Task: estimate the RPBE result for the (0 0 1) surface plane of Pt7InSi2 (No. 139) (remark: on the Pt side of (001), with the saddle 0.37 eV below the gas).
Answer: barrier to splitting gaseous H2S in RPBE 0.00 eV

Q: What does r²SCAN+U give for BaW2O6 (No. 12)?
A: The theoretical least direct gap is 1.91 eV.

Task: estimate the r2SCAN result for the (100) surface of InAsTe3 (C2/m).
Answer: ionization potential 5.14 eV

Q: What does r2SCAN give for the (0 1 2) surface plane of Mg2CdWO6 (No. 4)?
A: The surface energy is 1.19 J/m².

Q: What does PBEsol give for BaSrZrNbO6 (No. 216)?
A: The net moment is 0.00 μB per atom.

Q: What does r²SCAN+U give for cubic HfV2O7 (No. 205)?
A: The volume is 17.5 Å³ per atom.
As measured, HfV2O7 (Pa-3) has a volume of 16.77 Å³/atom (diffraction).

Q: What does r²SCAN+U give for Sr23Ni24CrO72 (P1)?
A: The energy of formation is -1.83 eV per atom.

Q: What does r2SCAN give for NaSr2IrO6 (No. 14)?
A: The shear modulus is 41 GPa and the Young's modulus is 107 GPa.